Calculated properties

CaMgTi4O10 in Amm2, +1% uniaxial strain along [001] by GGA-PBEsol => cell volume per atom 14 Å^3/atom
LaFe2BiO6 in R-3 by r²SCAN (remark: not the ground state) => cell volume per atom 15 Å^3/atom
Ti2V2Si2C in Cm by PET-OMAD-S (machine-learned potential) => cell volume per atom 13 Å^3/atom
LuScCu2O2Se2 in P4mm, -1.5% uniaxial strain along [110] by r²SCAN => cell volume per atom 15 Å^3/atom
Hg2NI in P63/mmc by GGA-PBEsol => cell volume per atom 28 Å^3/atom
HgSn3TeSe3 in Amm2 by PET-MAD-S 1.6 (machine-learned potential) => cell volume per atom 28 Å^3/atom
W3MoS7Te in P3m1 by rev-vdW-DF2 => cell volume per atom 19 Å^3/atom
Rb2PdH6 in Fm-3m, -1% biaxial strain in the (001) plane by LDA+SOC => cell volume per atom 16 Å^3/atom
ZnIn4P4Se in R3m, +0.8% biaxial strain in the (0001) plane by PET-OMat-S (machine-learned potential) => cell volume per atom 26 Å^3/atom
PdSi (palladium monosilicide) in Pm-3m, at 3 GPa by PET-MAD-S 1.6 (machine-learned potential) => cell volume per atom 14 Å^3/atom [experiment: PdSi (Pnma) at ambient pressure: volume = 14.51 Å³/atom (diffraction)]
Y2ScInN4 in Cmmm by GGA-PBEsol => cell volume per atom 13 Å^3/atom
PtNiCu2Al6 in P3m1 by PET-OMat-S (machine-learned potential) => cell volume per atom 15 Å^3/atom